{"formula": "Hf2ZrC3", "sg": "I4/mmm", "xc": "WC", "E_f [eV atom⁻¹]": -1.04}
{"formula": "Mo3NbO8", "sg": "P2/m", "xc": "PBE", "ρ_calc [g/cc]": 5.984, "avg. NN distance rNN [Å]": 2.018, "cell length a [Å]": 4.721, "length of lattice vector b [Å]": 3.164, "lattice parameter c [Å]": 9.451, "β (conventional cell) [deg]": 90.38}
{"formula": "HfZrO4", "sg": "Cmmm", "xc": "PBE", "average electronic part of the relative permittivity": 4.791, "orientationally averaged refractive index in the long-wavelength limit": 2.189}
{"formula": "ReO3-type WO3", "xc": "rSCAN", "calculated direct band gap [eV]": 2.013, "measured": "WO3 (P21/c): smallest direct gap 3.5 eV (direct optical gap, photoelectrochemical)"}
{"formula": "diamond-cubic Ge", "xc": "PBE", "ρ_calc [g/cc]": 5.030, "avg. NN distance rNN [Å]": 2.497, "cell length a [Å]": 5.767, "shortest Ge–X distance (X any atom) [Å]": 2.497, "measured": "density 5.323 g/cm³ (at STP), a = 5.658 Å (diamond, table headed low temperature)"}
{"formula": "Zn3S2Se", "sg": "R3", "xc": "PBE", "remark": "doubtful: it includes the strain energy of another functional's geometry", "E_f [eV atom⁻¹]": -0.77}
{"formula": "Ti2CoCu", "sg": "P4/mmm", "case": "-1% biaxial strain in the (100) plane", "xc": "EAM (force field)", "cell volume per atom [Å3/atom]": 14.4}
{"formula": "HfZrGe2O8", "sg": "I-4", "xc": "PBE", "electron effective mass m* [m_0]": 0.88}
{"formula": "VAl3O6", "sg": "R3", "xc": "MACE-MPA-0 (machine-learned potential)", "frequency of the lowest Γ-point optical mode (negative values denote imaginary frequencies) [cm⁻¹]": 215.6}
{"formula": "MgZn4O5", "sg": "R-3m", "xc": "SevenNet-l3i5 (machine-learned potential)", "elastic stiffness c44 [GPa]": 53.98, "Poisson's ratio (Voigt–Reuss–Hill average)": 0.332, "longitudinal sound velocity vl (polycrystalline) [km s⁻¹]": 6.465, "polycrystalline shear wave velocity [km s⁻¹]": 3.239, "Debye characteristic temperature from elastic data [K]": 500.7}
{"formula": "delafossite CuAlO2", "sg": "R-3m", "xc": "SevenNet-l3i5 (machine-learned potential)", "remark": "doubtful: the cell is unstable against strain in DFT", "elastic stiffness c11 [GPa]": 351.1, "elastic stiffness c12 [GPa]": 121.1, "elastic stiffness c13 [GPa]": 83.12, "elastic stiffness c33 [GPa]": 231.1, "elastic stiffness c44 [GPa]": -70.79}
{"formula": "BSb", "case": "nanosheet", "xc": "PBEsol+D3(BJ)", "ionization energy [eV]": 4.56}
{"formula": "MoSeTe", "sg": "P-6m2", "xc": "PBE+D3(BJ)", "calculated bandgap energy [eV]": 0.59}
{"formula": "MoMn2Si", "sg": "Fm-3m", "xc": "LDA", "remark": "without LO-TO splitting", "highest-frequency Γ mode without LO–TO splitting [cm⁻¹]": 348}
{"formula": "W2GeSiTe8", "sg": "Pmmm", "xc": "r2SCAN", "ρ_calc [g/cc]": 7.190, "avg. NN distance rNN [Å]": 2.693, "cell length a [Å]": 4.153, "length of lattice vector b [Å]": 9.059, "lattice parameter c [Å]": 9.143, "mean distance d_avg of the 6 nearest atoms from the W site [Å]": 2.714}
{"formula": "Os4CdB4Pb", "sg": "Cmmm", "xc": "PBEsol", "remark": "doubtful: it includes the strain energy of another functional's geometry", "E_f [eV atom⁻¹]": 0.29}
{"formula": "cubic perovskite SrHfO3", "xc": "r2SCAN", "calculated direct band gap [eV]": 4.630, "measured": "SrHfO3 (Pnma): band gap 6.1 eV (film, spectroscopic ellipsometry)"}
{"formula": "MoS2", "case": "nanosheet, +1.6% biaxial strain in its plane", "xc": "HSE06@PBE", "calculated direct band gap [eV]": 2.108}
{"formula": "BaSrTi2O6", "sg": "I4mm", "case": "+4.5% shear strain between [001] and [100]", "xc": "mBJ", "electron effective mass m* [m_0]": 1.13}
{"formula": "IrCu2Al3", "sg": "Fmm2", "xc": "PBEsol", "cell volume per atom [Å3/atom]": 13.8}
{"formula": "Sr2TiSnO6", "sg": "I4/m", "xc": "HSE06", "calculated bandgap energy [eV]": 4.73}
{"formula": "Sn2GeSiO8", "sg": "Cmm2", "case": "-3.6% biaxial strain in the (010) plane", "xc": "rigid-ion Morse (force field)", "cell volume per atom [Å3/atom]": 9.8}
{"formula": "NiSi2", "sg": "Fm-3m", "case": "-2% uniaxial strain along [110]", "xc": "LDA", "density of states within about 0.2 eV of the Fermi energy [states/eV per atom]": 0.294, "Fermi velocity averaged over the Fermi surface [10⁵ m/s]": 6.567}
{"formula": "Zn4S2SeTe", "sg": "Pmm2", "case": "-1% biaxial strain in the (010) plane", "xc": "PBEsol", "electron effective mass m* [m_0]": 0.12}
{"formula": "CrTiHfN3", "sg": "I4mm", "xc": "SCAN", "cell volume per atom [Å3/atom]": 10.1}
{"formula": "V2Sb2Ga2O9", "sg": "Pbam", "xc": "PBE+U", "largest on-site spin moment [μ_B]": 1.860}
{"formula": "GeZr3O8", "sg": "Pmmm", "xc": "r2SCAN", "ρ_calc [g/cc]": 6.235, "avg. NN distance rNN [Å]": 2.125, "cell length a [Å]": 3.574, "length of lattice vector b [Å]": 5.020, "lattice parameter c [Å]": 7.041, "mean distance d_avg of the 8 nearest atoms from the Ge site [Å]": 2.105}
{"formula": "In4TeSe2S", "sg": "P3m1", "xc": "PBE+D3(BJ)", "remark": "doubtful", "ρ_calc [g/cc]": 5.402}
{"formula": "geikielite (MgTiO3)", "sg": "R-3", "case": "at 2.5 GPa", "xc": "r2SCAN", "cell volume per atom [Å3/atom]": 10.1, "measured": "MgTiO3 (R-3) at ambient pressure: volume 10.26 Å³/atom (diffraction)"}
{"formula": "PbZn2SeTe2", "sg": "Cm", "xc": "LDA", "remark": "doubtful: it includes the strain energy of another functional's geometry", "E_f [eV atom⁻¹]": -0.30}
{"formula": "ZrSnS4", "case": "nanosheet, +1.6% uniaxial strain in its plane, at right angles to a shortest lattice vector", "xc": "r2SCAN", "cell length a [Å]": 3.658, "length of lattice vector b [Å]": 6.545, "avg. NN distance rNN [Å]": 2.558, "vertical distance between the top and bottom atoms [Å]": 2.883, "smallest first-neighbour distance of sulfur [Å]": 2.555, "longest S bond length in the first coordination shell [Å]": 2.645}
{"formula": "TaIrCo2", "sg": "P4/mmm", "xc": "PBEsol", "ρ_calc [g/cc]": 16.07, "avg. NN distance rNN [Å]": 2.611, "cell length a [Å]": 3.722, "lattice parameter c [Å]": 3.663, "mean distance d_avg of the 12 nearest atoms from the Ir site [Å]": 2.618}